At the rVV10 level, SrBi2O4 (R-3m) (+4.5% uniaxial strain along [11-20]) (remark: without LO-TO splitting) shows a highest-frequency Γ mode without LO–TO splitting of 639 cm-1. At the HSE06 hybrid DFT level, HfZrSnC (P63mc) shows a calculated band gap of 0.00 eV. According to HSE06 hybrid DFT, In7As2Sb5 (R3m) (-1.5% uniaxial strain along [11-20]) has a strain energy of 1.734 meV per atom and a uniaxial tensile stress (negative in compression) of -1.112 GPa. According to HISS+SOC, Ga4BSb5 (Imm2) has a calculated band gap of 0.76 eV. According to rVV10, rhombohedral Sb2Te3 (R-3m) (-0.8% uniaxial strain along [1-100]) (remark: without LO-TO splitting) has a highest-frequency Γ mode without LO–TO splitting of 156 cm-1. Experimentally, unstrained Sb2Te3 (rhombohedral, R-3m) has a highest zone-centre phonon of 165 cm⁻¹ (Raman spectroscopy). According to r2SCAN+D3(BJ)-ATM, InAl3PAs3 (Pmm2) (at 8 GPa) (remark: without LO-TO splitting) has a highest-frequency Γ mode without LO–TO splitting of 461 cm-1. At the DFT (PBEsol) level, LaY2Rh3C6 (C2) (remark: doubtful: it relaxed to a cell whose proportions differ from the given one's by over 8%) shows a longitudinal sound speed in the polycrystalline material of 6.014 km/s, an aggregate shear-wave velocity V_S of 3.215 km/s and an elastic Debye temperature θ_D of 448.4 K. At the MS2 level, full-Heusler ZrRu2Sn (+0.5% biaxial strain in the (001) plane) shows a calculated direct band gap of 0.257 eV.